Calculated properties

| Compound | Space group | System | Functional | Remark | Result | experiment |
|---|---|---|---|---|---|---|
| PdNiGe2 | Pmn2_1, no. 31 | - | GGA-PBEsol | - | mean density of states in a window of roughly ±0.2 eV centred on E_F 0.274 states/eV per atom | - |
| Ba4GeBr4 | P-43m | - | PET-OMat-S (machine-learned potential) | without LO-TO splitting | highest Γ-point phonon frequency 120 1/cm | - |
| Mg2HfZrO6 | Fm-3m | - | HSEsol | - | computed lowest direct band-gap energy E_dir 2.059 eV | - |
| AlCo3 | P-6m2 | - | WC | - | mean density of states in a window of roughly ±0.2 eV centred on E_F 0.784 states/eV per atom; average Fermi velocity 2.974 10⁵ m/s; spin polarisation in the vicinity of the Fermi level -37.39 %; maximum atom-resolved spin moment 1.700 Bohr magnetons | - |
| MgCd2ZnTe4 | Cm, no. 8 | +2% biaxial strain in the (001) plane, other dimensions held | GGA-PBE | - | ⟨d_NN⟩ 2.802 Å; shortest Cd nearest-neighbour distance 2.869 Å; largest Cd–ligand distance in the first coordination shell 2.908 Å | - |
| Ta2WPtSi4 | Pm, no. 6 | - | GGA-PBE | - | mean distance between the Ta site and its first-shell neighbors 2.805 Å | - |
| 24R-silicon carbide | - | +1.5% biaxial strain in the (0001) plane | Tersoff (force field) | - | average volume per atom 10.6 Å³ per atom | unstrained SiC (24-layer polytype, R3m): volume 10.37 Å³/atom (diffraction) |
| Ba4MnNbO8 | Cmmm | - | PBE+U | - | enthalpy of formation -3.02 eV atom⁻¹ | - |
| RuCo3GeSi3 | R3, no. 146 | - | GGA-PBE | - | a-axis lattice constant 6.420 Å; unit cell dimension c 8.024 Å; mass density 7.561 g/cm^3; ⟨d_NN⟩ 2.347 Å; shortest Ru nearest-neighbour distance 2.419 Å; largest Ru–ligand distance in the first coordination shell 2.854 Å | - |
| T′-La438 | - | +1% biaxial strain in the (001) plane | revPBE | - | spin polarisation in the vicinity of the Fermi level -51.83 %; maximum atom-resolved spin moment 0.623 Bohr magnetons | - |
| SnGe3 | P3m1 | +1% biaxial strain in the (11-20) plane | LDA | - | computed electronic band gap 0.00 eV | - |
| CdBe4S4Te | R3m, no. 160 | - | MACE-MPA-0 (machine-learned potential) | - | modulus of rigidity (Hill average) 31.88 GPa; E_Hill 82.58 GPa; elastic stiffness c11 102.8 GPa; elastic stiffness c12 41.75 GPa; elastic stiffness c13 41.69 GPa; elastic stiffness c33 159.2 GPa | - |
| Mg3AlGaO6 | R3m, no. 160 | - | SevenNet-l3i5 (machine-learned potential) | - | elastic stiffness c44 53.51 GPa; ν_H 0.356; polycrystalline longitudinal sound velocity 7.697 km/s; shear sound speed (polycrystalline) 3.636 km/s; Debye temperature derived from elastic moduli 545.3 K | - |
| Ga4PAs3 | Amm2 | - | GGA-PBE | - | hole conductivity effective mass (directional harmonic mean) 0.077 m_e | - |
| Cu2GaAlO4 | Pnnm, no. 58 | -1.5% biaxial strain in the (001) plane | GGA-PBEsol | - | largest Ga–ligand distance in the first coordination shell 1.973 Å; out-of-plane strain normal to (001) 1.111 % | - |
| HfPtSe10 | - | atomically thin sheet | GGA-PBEsol | - | electron work function 5.28 eV | - |
| niobium arsenide | I4_1md, no. 109 | +3% biaxial strain in the (100) plane | PET-OMat-S (machine-learned potential) | - | average volume per atom 18.4 Å³ per atom | unstrained NbAs (I41md): volume 17.39 Å³/atom (diffraction) |
| Li2NbOsO6 | R3, no. 146 | +2.4% biaxial strain in the (0001) plane | LDA | - | average volume per atom 10.3 Å³ per atom | - |
| BaCaZr2O6 | Cmmm, no. 65 | - | r2SCAN+rVV10 | - | hole conductivity effective mass (directional harmonic mean) 1.246 m_e | - |
| Ni3AuCu2Sn2 | Pm, no. 6 | +1.2% biaxial strain in the (001) plane | GGA-PBEsol | - | average volume per atom 14.0 Å³ per atom | - |
| Hf4ZrC4O | R3m | - | GGA-PBE | - | enthalpy of formation -1.34 eV atom⁻¹ | - |
| TaW4CN4 | P-6m2, no. 187 | +3% biaxial strain in the (0001) plane, other dimensions held | GGA-PBE | doubtful: the k-mesh, or the interpolation on it, may be too coarse | mean density of states in a window of roughly ±0.2 eV centred on E_F 0.427 states/eV per atom | - |
| sulphur | P3_221, no. 154 | - | r2SCAN+D3(BJ) | - | lowest zone-center optical phonon frequency (negative if imaginary) 20.85 1/cm | - |
| TiWO4 | I-4m2, no. 119 | -0.75% biaxial strain in the (001) plane | r²SCAN | - | average volume per atom 10.8 Å³ per atom | - |
| Ti3TaSi8 | Cm, no. 8 | - | GGA-PBEsol | - | average volume per atom 14.1 Å³ per atom | - |
| MnPdCoNi5 | Pmm2 | - | GGA-PBE | - | mean density of states in a window of roughly ±0.2 eV centred on E_F 1.265 states/eV per atom; spin polarisation in the vicinity of the Fermi level -43.67 %; maximum atom-resolved spin moment 3.043 Bohr magnetons | - |
| LaNi2Ge2 | I4/mmm | +0.5% uniaxial strain along [001] | PET-OMat-S (machine-learned potential) | without LO-TO splitting | highest Γ-point phonon frequency 233 1/cm | - |
| α-quartz SiO2 | P3121 | - | PBE+D3(BJ) | - | average volume per atom 12.3 Å³ per atom | volume 12.56 Å³/atom (298 K, diffraction) |
| L12 YIn3 | - | - | PET-OMAD-S (machine-learned potential) | - | polycrystalline longitudinal sound velocity 3.623 km/s; shear sound speed (polycrystalline) 1.980 km/s; Debye temperature derived from elastic moduli 228.7 K | - |
| Hf2SnSiO8 | Immm, no. 71 | - | r²SCAN | - | electron effective mass m* 0.41 m_e | - |
| Sc4Al3N7 | Immm | -2.4% biaxial strain in the (001) plane | MACE-MPA-0 (machine-learned potential) | - | average volume per atom 9.9 Å³ per atom | - |
| GeSnS2Se2 | - | atomically thin sheet, +2.4% uniaxial strain along a shortest lattice vector, other dimensions held | r²SCAN | - | hole conductivity effective mass (directional harmonic mean) 0.495 m_e; E_strain 4.743 meV atom⁻¹; uniaxial stress (tension positive) 1.669 N/m | - |